Simulation summary

| Formula | Symmetry | System | Theory | Remark | Result | expt. |
|---|---|---|---|---|---|---|
| strontium zirconium oxide Sr$_2$Zr$_7$O$_{16}$ | P-1 | - | r2SCAN meta-GGA | - | formation enthalpy -3.62 eV per atom | - |
| La-Cu-Bi compound La$_3$Cu$_3$Bi$_4$ | I-43d | - | r2SCAN meta-GGA | - | magnetic moment 0.00 Bohr magnetons per atom | - |
| ceria (CeO$_2$) | - | temperature: 300 | Boltzmann equation in r²SCAN | - | average lattice thermal conductivity at 300 K (r2SCAN) 14.0 W/m·K; smallest principal value of the lattice thermal conductivity tensor at 300 K from the Boltzmann transport equation with r²SCAN 13.96 W/m·K; highest-to-lowest directional ratio of lattice thermal conductivity κ$_l$ at 300 K obtained by solving the BTE with r2SCAN force constants 1.00; mean relative phonon linewidth at 300 K (BTE, r2SCAN) 2.23 %; relative coherence contribution to the lattice thermal conductivity at 300 K (BTE, r2SCAN) 3.69 % | thermal conductivity = 11.5 W/(m K) (ceramic, 310.9 K, bulk density 6.20 g/cm3) |
| barium hexafluoroiridate(IV) | R-3 | - | HSE06 hybrid DFT | - | HSE06 Raman shift of the most intense line 632 1/cm; absolute Raman efficiency of the dominant line above 50 cm⁻¹ at the HSE06 level 84.8 10⁻⁹ per cm and steradian; total Raman scattering efficiency above 50 cm⁻¹ (HSE06, LO modes excluded) 224.4 10⁻⁹ per cm and steradian; area of the most intense Raman band as a percentage of the total spectral area (HSE06) 38 %; highest Γ-point phonon frequency without LO–TO splitting (HSE06) 632 1/cm | - |
| Sr-Ca-Hg-Sn compound SrCaHgSn | P4/nmm | - | r2SCAN meta-GGA | - | shear modulus 28.4 GPa; E 67.8 GPa | - |
| Zr-Nb-Zn compound Zr$_2$Nb$_2$Zn | I4/mmm | - | r²SCAN, harmonic | - | lowest zone-center optical phonon frequency from r2SCAN (imaginary modes shown as negative) 97 1/cm; ω$_{max}$(Γ) (r2SCAN, no LO-TO splitting) 211 1/cm; r2SCAN frequency of the softest cell-doubling mode (imaginary shown as negative) 40 1/cm; largest imaginary phonon frequency (r2SCAN, given as negative, 0 if none) 0 1/cm; maximum phonon wavenumber at the r2SCAN level 214 1/cm; average phonon frequency (r2SCAN) 143 1/cm | - |
| magnesium niobium oxide Mg$_3$Nb$_6$O$_{11}$ | P-3m1 | - | r2SCAN meta-GGA | - | shear modulus 95 GPa; E 246 GPa | - |
| lithium bismuth telluride Li$_3$Bi$_2$Te | P4/nmm | - | r²SCAN+rVV10 | - | crystal density 6.14 g/cm³; energy relative to competing phases 101 meV per atom; cohesive energy E$_c$ 2.70 eV per atom; N(E$_F$) 0.34 per eV per atom | - |
| silver indium telluride AgIn$_3$Te$_5$ | R3 | temperature: 300 | Boltzmann equation in PET-MAD, on a structure that the potential relaxed and DFT didn't | - | MLIP-BTE ⟨κ$_{lat}$⟩ at 300 K 0.33 W/m·K; BTE-calculated κ$_{latt}$ in the direction of easiest heat flow at 300 K (ML interatomic potential) 0.39 W/m·K; lowest directional lattice thermal conductivity at 300 K from the Boltzmann transport equation with a machine-learning interatomic potential 0.30 W/m·K; κ$_{ph}$ anisotropy ratio (max/min, 300 K, MLFF + BTE) 1.28; average isotopically pure lattice thermal conductivity at 300 K (BTE, machine-learning potential) 0.33 W/m·K; MLIP-BTE average phonon linewidth normalized by frequency at 300 K 3.47 % | - |
| Al1 C4 N1 Si4(0001) slab | R3m | - | r2SCAN meta-GGA | may be polar | E$_{surf}$ 3.87 J/m^2 | - |
| Bi2O2(TeO3) | P1 | - | r²SCAN+rVV10 | - | volume per atom 16.2 A^3/atom | Bi2O2(TeO3) (Aem2): volume = 16.48 Å³/atom (diffraction) |
| calcium yttrium iron oxide Ca$_2$YFe$_3$O$_9$ | P2$_1$/c | - | r²SCAN+U | - | K$_0$ 177 GPa | - |
| LiY2Au6 | I4/mmm | - | r2SCAN meta-GGA | - | signed spin polarisation of the current (majority +, minority −) 0.00 %; smallest principal value of the plasma frequency tensor 4.57 eV; largest principal plasma frequency 4.72 eV; ρλ product 18.4 10⁻¹⁶ Ω m²; product of bulk resistivity and mean free path along the most favourable axis 18.0 10⁻¹⁶ Ω m²; ρ × λ (worst-case axis) 19.2 10⁻¹⁶ Ω m² | - |
| lanthanum copper oxide La$_2$Cu$_2$O$_5$ | Pbam | - | r²SCAN+U | - | highest magnetic moment on any atom 0.60 Bohr magnetons; volume magnetization μ$_{0M}$ 0.00 T; lowest energy among non-FM spin configurations, referenced to FM -137 meV per magnetic atom | - |
| TaNbNi8 | P4/m | (100) surface, no spin | r2SCAN meta-GGA | - | E$_{surf}$ 2.70 J/m^2 | - |
| lanthanum indium sulfide LaInS$_2$ | R-3m | - | HSE06 hybrid DFT | - | calculated energy band gap 1.98 eV | - |